First-principles data

C54 titanium disilicide [Fddd, no. 70], [010] axis strained uniaxially by -0.75% | GGA-PBE | mean atomic volume: 14.1 Å3/atom [measured: unstrained TiSi2 (Fddd): volume = 14.14 Å³/atom (diffraction)]